DFT results

At the MACE-MPA-0 (machine-learned potential) level, hexagonal Nb4VC2N3 (P-6m2) shows an elastic constant C44 of 102.5 GPa, a Poisson's ratio (Hill average) of 0.327, a longitudinal speed of sound in a polycrystal of 8.505 km/s, a transverse speed of sound in a polycrystal of 4.316 km/s and an elastic Debye temperature of 651.1 K. At the GFN1-xTB (tight binding) level, hexagonal-diamond Ge (P63/mmc) (+3% uniaxial deformation along [11-20], cell otherwise fixed) (remark: without LO-TO splitting) shows a top optical phonon of 220 cm-1. When unstrained Ge (4-layer polytype, P63/mmc) is measured, the highest zone-centre phonon is 299 cm⁻¹ (powder, Raman). According to PBE+U, monoclinic K4SbNiO5 (Cm) has a lattice constant a of 10.33 Å, a lattice constant b of 6.530 Å, a lattice constant c of 7.645 Å and a β of the conventional cell of 100.0 °. According to rigid-ion Morse (force field), tetragonal CaSrZr2O6 (P4/mmm) has a bulk modulus of 184 GPa. According to DFT-PBE, trigonal CuGaS2 (P3m1) ((10-10) in-plane biaxial strain of -2%) has a lattice constant c of 6.104 Å, a density of 4.301 g/cm³, a mean distance to the nearest neighbour of 2.251 Å, a shortest distance from S to its first shell of neighbours of 2.213 Å, a longest distance from S to its first shell of neighbours of 2.432 Å and a strain normal to the (10-10) plane of 1.880 %. Experimentally, unstrained CuGaS2 (chalcopyrite, I-42d) has a density of 4.35 g/cm³. At the DFT-PBE level, tetragonal Na2MnZnAs2 (P-4m2) shows a hole mass (harmonic mean over directions) of 0.305 m_e and a largest spin moment on one atom of 3.750 μB. At the MACE-MPA-0+D3(BJ) (machine-learned potential) level, Ga6Al2NP7 (Pm) shows an energy of formation of -0.42 eV/atom. According to DFT-PBEsol, orthorhombic SnSi (Pmma) has a density of 4.590 g/cm³, a mean distance to the nearest neighbour of 2.544 Å, a lattice constant a of 4.244 Å, a lattice constant b of 4.157 Å, a lattice constant c of 12.04 Å and a mean distance from the Sn site to its 4 nearest neighbours of 2.714 Å. At the DFT-PBEsol level, monoclinic Cu2InAlO4 (C2/m) ((010) in-plane biaxial strain of -1%) shows a lattice constant a of 11.40 Å, a lattice constant b of 3.081 Å, a lattice constant c of 5.371 Å, a density of 5.920 g/cm³, a mean distance to the nearest neighbour of 1.872 Å and a shortest distance from O to its first shell of neighbours of 1.822 Å. At the DFT-PBE level, PdNi3GeSi3 (Pm) (+2% uniaxial strain along [010]) shows a lattice constant a of 5.312 Å, a lattice constant b of 3.462 Å, a lattice constant c of 5.815 Å, a density of 6.823 g/cm³, a mean distance to the nearest neighbour of 2.344 Å and a shortest distance from Si to its first shell of neighbours of 2.261 Å. At the GFN1-xTB (tight binding) level, 24R-SiC shows a computed band gap of 2.10 eV. In the lab, it shows a band gap of 2.73 eV (24-layer polytype, optical). According to MACE-MPA-0 (machine-learned potential), cubic TiWCo4 (F-43m) ((111) in-plane biaxial strain of +0.75%) has a volume of 12.3 Å³/atom.